Computed values

At the DFT (r2SCAN) level, Zn substituting for Al (next to 9 Al and 2 Ru) in RuCuAl12 (Amm2) (1 in 48) shows a ΔE_sub of 0.22 eV.
According to DFT (PBE), a substitutional phosphorus impurity at the selenium site (PSe) in PbCdSeTe (R3m, No. 160) (sublattice concentration 1/7) (remark: doubtful: it includes the strain energy of another functional's geometry) has a ΔE_sub of 1.66 eV.
At the DFT (PBE) level, a two-dimensional (2D) nanosheet of SnGe2Sb6Se6Te6 shows a hole effective mass m_h* harmonically averaged over directions of 0.572 m_e.
At the DFT (PBEsol) level, a (11-20)-oriented surface of Sr2OS (R-3m, No. 166) (thickness t = 7.8 Å) shows an ionization potential of 4.19 eV.
According to BLYP, a neutral P vacancy (next to 3 Al and 1 Ga) in InGa2Al3P6 (P31m) (36-atom cell, from the pure elements) (remark: doubtful: it includes the strain energy of another functional's geometry) has a formation energy of 3.95 eV.
At the DFT (PBEsol) level, a substitutional chlorine impurity at the sulfur site (ClS) in sulvanite-type copper tantalum sulfide (sublattice concentration 1/16) shows a total magnetic moment per cell of 0.988 μB and a largest local spin magnetic moment μ_spin of 0.244 μB.
According to DFT (PBEsol), strontium zinc tungstate (Sr2ZnWO6) (Fm-3m, No. 225) has a cell volume per atom of 12.4 Å^3/atom. As measured, it has a volume of 12.59 Å³/atom (diffraction).
At the DFT (PBE) level, Pd substituting for Cu in ZrCu2Cd (Fm-3m) (1 in 16) shows a cell parameter a of 6.420 angstrom, an average bond length at the dopant site (8 nearest neighbors) of 2.811 angstrom and a relative change in volume per atom of 0.714 %.
According to DFT (PBE), In2GaAlO6 (Cm) (remark: doubtful: the cell and its end members may not have kept one structure) has a mixing energy relative to Ga3AlO6 and In3AlO6 in the Cm structure of 20.40 meV atom⁻¹.
According to DFT (PBEsol), a (11-20)-oriented surface of ZnSiSb2 (R3m, No. 160) (thickness t = 10.7 Å) has a DOS near E_F (about ±0.2 eV) of 0.268 states/eV per atom.
At the PBE+D3 level, a substitutional germanium impurity at the silicon site (GeSi) (site 3 of 4) in Ba3SrSi8 (C2/m, No. 12) (sublattice concentration 1/24) (remark: doubtful: it includes the strain energy of another functional's geometry) shows a ΔE_sub of -0.14 eV.
According to DFT (r2SCAN), a (010)-oriented surface of Sc2TiSiO7 (Cm, No. 8) (thickness t = 4.3 Å) has an ionization potential of 5.52 eV.
At the DFT (PBE) level, a (001)-oriented film of manganese aluminum germanide (MnAlGe) (approximately 12 Å thick, with Mg on the outermost Al sites) shows a vacuum work function of 3.64 eV.
At the DFT (PBE) level, a neutral Ge interstitial in Sc2Ge2Te5 (P-3m1) (36-atom cell, from the pure elements) (remark: doubtful: it includes the strain energy of another functional's geometry) shows a formation energy of 1.32 eV.
At the DFT (PBEsol) level, a substitutional tin impurity at the niobium site (SnNb) (site 1 of 3) in Nb3RuN4 (P3m1, No. 156) (-0.75% equibiaxial strain parallel to (0001), Sn doping level 8.33%) shows a cell parameter a of 3.082 angstrom, a c-axis length of 10.58 angstrom, an average bond length at the dopant site (6 nearest neighbors) of 2.506 angstrom and a relative change in volume per atom of 4.455 %.
According to DFT-LDA, a neutral silicon-site vacancy (VSi) (next to 1 Ge and 3 Si) in GeSi3 (Pmn21, No. 31) (32-atom host supercell, Si-rich regime) has a formation energy of 3.61 eV.
At the DFT-LDA level, neutral lithium on the gallium site (LiGa) in α-lithium gallate (R-3m, No. 166) (28 atoms per supercell) shows an average outward movement of the atoms coordinating the defect site of 0.074 angstrom and a maximum host-atom displacement of 0.076 angstrom.
At the RPBE level, a (100)-oriented surface of PdNiGe (P4/nmm, No. 129) (thickness t = 5.5 Å) shows a vacuum work function of 4.25 eV.
According to PET-OMat-S (machine-learned potential), a substitutional copper impurity at the magnesium site (CuMg) in MgZnSe2 (P63mc, No. 186) (+1.2% biaxial strain in the (0001) plane (indexed on the ordered cell), 1 in 8) has a ΔE_sub of 2.50 eV.
According to PBE0@PBE, the (110) surface of α-SnS (Pnma) (7.6 Å film) has an electron affinity (EA) of 3.65 eV. Experiment gives SnS (Pnma) an electron affinity of 3.65 eV (single crystal, 300 K, XPS and IPES).
According to DFT (r2SCAN), the (001) surface of Ti2WSi6 (C222) (19.4 Å film) has a DOS near E_F (about ±0.2 eV) of 0.482 states/eV per atom.
According to DFT (r2SCAN), YScV2Si4S4 (I4mm) (remark: doubtful: it includes the strain energy of another functional's geometry) has an E_f of -0.90 eV atom⁻¹.
At the DFT (PBE) level, a (001)-oriented surface of paratellurite (tellurium dioxide) (thickness t = 9.3 Å) shows an ionization potential of 4.76 eV.
At the DFT (PBEsol) level, Hf2ZrCN2 (P3m1, No. 156) shows a cell parameter a of 3.225 angstrom and a c-axis length of 7.873 angstrom.